| compound | space group | case | method | result | lab value |
|---|---|---|---|---|---|
| Ge2P2Te | - | 2D sheet | PBE+D3 | workfunction 4.9 eV | - |
| KSnSb | P63mc | - | r2SCAN meta-GGA | calculated band gap 0.5 eV | optical gap = 0.54 eV (from a Tauc plot for an indirect gap, at an unstated temperature, by diffuse reflectance) |
| WTe2 | - | sheet | rev-vdW-DF2 | calculated minimum direct band gap 1.113 eV | - |
| ordered MnSb0.5As0.5 | P-3m1 | (2,2) superlattice | DFT (PBEsol) | calculated band gap 0.0 eV | - |
| Hg2Zn2TeSSe2 | R3m | (1,1) superlattice | SevenNet-l3i5 (machine-learned potential) | compression modulus 45 GPa | - |
| ZrSnSe4 | P2/m | - | PBE+D3(BJ) | ΔE_f -0.8 eV/atom | - |
| WSeTe | - | 2D sheet, two monolayers stacked with a 180° twist, tellurium above tungsten | vdW-DF-C09 | calculated minimum direct band gap 0.767 eV | - |
| PdRh | Pmmm | (3,3) superlattice | DFT (PBE) | average volume per atom 15 Å^3/atom | - |
| Zr6AlSn | Pm-3 | - | DFT (PBEsol) | ΔE_f -0.3 eV/atom | - |
| ordered GaP0.5As0.5 | Cm | - | PET-OMAD-S (machine-learned potential) | average volume per atom 21 Å^3/atom | - |
| CdCl2 | - | sheet, two layers, turned 180°, Cl over Cl | HSE06@PBE | electron affinity χ 3.8 eV | - |
| FeBr2 | - | 2D sheet, 2L, parallel orientation, Br eclipsing Br | r2SCAN+rVV10 | near-Fermi-level density of states (DOS, window half-width ≈ 0.2 eV) 0.836 states/eV per atom; spin polarization around the Fermi energy -100 %; largest single-site spin moment (m_max) 3.579 μB; adhesion energy between the two layers 0.137 J/m² | - |